First-principles data

Q: What does TASK give for NaRhSe2 [R3m] (fixed AgRhSe2 cell)?
A: The calculated band gap is 1.37 eV.

Task: estimate the HSE06 hybrid DFT result for In2MgRh3 [P-3m1].
Answer: calculated band gap 0.00 eV

Task: estimate the BLYP result for Zr2PtNiGe2 [P-4m2].
Answer: volume 19.4 Å³/atom

Q: What does r2SCAN meta-GGA give for Ca2F6Mg [I4/mmm]?
A: The density is 3.299 g/cm³, the mean distance to the nearest neighbour is 2.089 Å, the lattice constant a is 3.794 Å, the lattice constant c is 15.27 Å and the mean distance from the Ca site to its 12 nearest neighbours is 2.731 Å.

Task: estimate the DFT (PBEsol) result for CaMg2S3 [Immm].
Answer: hole mass (harmonic mean over directions) 0.532 m_e, shear modulus (Hill average) 46.14 GPa, Young's modulus (Hill average) 113.7 GPa, Poisson's ratio (Hill average) 0.232, longitudinal speed of sound in a polycrystal 7.028 km/s and transverse speed of sound in a polycrystal 4.150 km/s

Task: estimate the DFT-LDA result for HfO3Zn [R3c].
Answer: volume 11.1 Å³/atom

Task: estimate the DFT (PBEsol) result for B2BaGeO6 [R-3] (+1.5% [0001] uniaxial strain).
Answer: energy relative to the unstrained cell 0.665 meV/atom and uniaxial stress, positive in tension 1.233 GPa

Task: estimate the DFT (PBEsol) result for Ga4NP2As [I-42m] (+1.8% shear strain between [110] and [001]).
Answer: energy relative to the unstrained cell 1.375 meV/atom and shear stress 1.359 GPa

Task: estimate the r2SCAN+rVV10 result for MnPd5 [Cmmm].
Answer: formation energy -0.28 eV/atom

Task: estimate the PET-OMAD-S (machine-learned potential) result for AsLa2Se [R-3m].
Answer: formation energy -1.70 eV/atom

Task: estimate the DFT (PBEsol) result for AuCuMg4 [I422].
Answer: bulk modulus 65 GPa

Q: What does DFT (PBEsol) give for As2PbRb2 [Ibam]?
A: The transverse speed of sound in a polycrystal is 1.105 km/s and the elastic Debye temperature is 110.7 K.

Q: What does r2SCAN meta-GGA give for Ag2GaInTi2 [P-6m2]?
A: The formation energy is -0.09 eV/atom.

Q: What does vdW-DF-cx give for CsBrF2 [R-3m]?
A: The lowest optical phonon at the zone centre (negative if imaginary) is 76.28 cm⁻¹.

Task: estimate the rMS-RPBEl result for Fe2As2O7 [C2/m].
Answer: magnetic moment 0.73 μB/atom

Task: estimate the r2SCAN+rVV10 result for β-MgAgSb [P4/nmm].
Answer: volume 21.9 Å³/atom
Measurements on MgAgSb (I-4c2) find a volume of 22.27 Å³/atom (diffraction).

Task: estimate the PBE0+SOC result for Hg2Zn3S4Se [I-4m2].
Answer: calculated band gap 1.85 eV

Task: estimate the r2SCAN+D3(BJ)-ATM result for Cs2Rb2OIBr [I4mm].
Answer: static dielectric constant 7.1

Q: What does r2SCAN+rVV10 give for As2C2HfTi3 [P3m1] (remark: doubtful: it includes the strain energy of another functional's geometry)?
A: The formation energy is -1.06 eV/atom.

Q: What does MACE-MPA-0+D3(BJ) (machine-learned potential) give for HfNI [P4/nmm]?
A: The formation energy is -1.57 eV/atom.

Task: estimate the DFT (PBEsol) result for NSc3Si [P4/mbm].
Answer: formation energy -1.25 eV/atom

Q: What does r2SCAN meta-GGA give for AlCa3Ga2NbO14Si2 [C2]?
A: The calculated band gap is 4.30 eV.

Task: estimate the MS-PBEl result for ScRh3B2 [P6/mmm].
Answer: formation energy -0.70 eV/atom

Q: What does DD-RSH-CAM give for Ba2MgO6Te [C2/m] (fixed Sr2MgTeO6 cell)?
A: The calculated smallest direct gap is 6.214 eV.

Task: estimate the PET-MAD-S 1.6 (machine-learned potential) result for yttrium(III) selenide [R-3c].
Answer: lowest optical phonon at the zone centre (negative if imaginary) 62.35 cm⁻¹, mean lattice thermal conductivity at 300 K 3.323 W/(m K), lattice thermal conductivity across the c axis at 300 K 2.879 W/(m K), lattice thermal conductivity along the c axis at 300 K 4.210 W/(m K) and mean lattice thermal conductivity at 300 K with a single isotope of each element 3.359 W/(m K)

Q: What does DFT (PBEsol) give for FeRh2Ta [P4/mmm]?
A: The magnetic moment is 0.42 μB/atom.

Task: estimate the r2SCAN meta-GGA result for WC-type tungsten mononitride (+2% biaxial strain parallel to (10-10)).
Answer: volume 10.5 Å³/atom
Experimentally, unstrained WN (P-6m2) has a volume of 10.23 Å³/atom (diffraction).

Task: estimate the MS1 result for AlBiCd2O6 [R3] (remark: doubtful: it includes the strain energy of another functional's geometry).
Answer: formation energy -1.45 eV/atom

Q: What does DD-PBE0+SOC give for La2OTe2 [Ibam]?
A: The calculated band gap is 0.63 eV.

Task: estimate the r2SCAN meta-GGA result for GaIn2P3 [P3m1] (-1.5% biaxial strain parallel to (0001)).
Answer: lattice constant a 4.007 Å, lattice constant c 10.08 Å, density 4.648 g/cm³, mean distance to the nearest neighbour 2.440 Å, shortest distance from Ga to its first shell of neighbours 2.353 Å and longest distance from Ga to its first shell of neighbours 2.427 Å

Task: estimate the r2SCAN meta-GGA result for AsAu4Ba2Ca2P3 [Cm].
Answer: formation energy -1.03 eV/atom

Q: What does HSE06 hybrid DFT give for CdHg2Te4Zn [Amm2]?
A: The calculated band gap is 0.73 eV.